How well do first-principles methods describe BaVOF4 (Fdd2)?

### Volume
| source | value | notes |
|---|---|---|
| PBE+U | 15.1 Å³/atom | calculated |
| r²SCAN+U | 14.3 Å³/atom | calculated |
| lab | 14.40 Å³/atom | diffraction |